Task: estimate the PBE result for orthorhombic RuAsP (Pmn21) (-2.25% strain applied along the [001] axis).
Answer: mean atomic volume 15.7 A^3/atom

Task: estimate the SevenNet-l3i5 (machine-learned potential) result for trigonal LiAgB2C2 (P-3m1) (remark: doubtful: it relaxed to a cell whose proportions differ from the given one's by over 8%; without LO-TO splitting).
Answer: top zone-centre optical mode 1140 1/cm

Q: What does SevenNet-l3i5+D3(BJ) (machine-learned potential) give for orthorhombic InGaPSb (Pmm2) (-1.2% equibiaxial strain in (100))?
A: The lowest zone-center optical phonon frequency (negative if imaginary) is 72.00 1/cm.

Task: estimate the r2SCAN result for monoclinic ScAlTa2O8 (P2).
Answer: electron effective mass 1.84 m_0

In experiments on ZnS (P63mc), the volume is 19.81 Å³/atom (4-layer polytype, diffraction).
Q: What does Stillinger-Weber (force field) give for 4H-zinc sulfide (P63mc)?
A: The mean atomic volume is 19.7 A^3/atom.

Q: What does MACE-MPA-0 (machine-learned potential) give for orthorhombic Mg2BiSb3O12 (Cmm2)?
A: The bulk elastic modulus is 148 GPa.

Task: estimate the PBEsol result for rhombohedral Li2TaNbO6 (R-3).
Answer: a 5.162 angstrom, lattice parameter c 13.72 angstrom, density 6.037 g cm⁻³, mean nearest-neighbour (NN) spacing 1.982 angstrom, shortest Nb nearest-neighbour distance 1.980 angstrom and longest Nb–neighbour distance in the first coordination sphere 1.980 angstrom

Q: What does PET-OMat-S (machine-learned potential) give for orthorhombic Sc2PbSi (Pmn21)?
A: The mean atomic volume is 22.1 A^3/atom.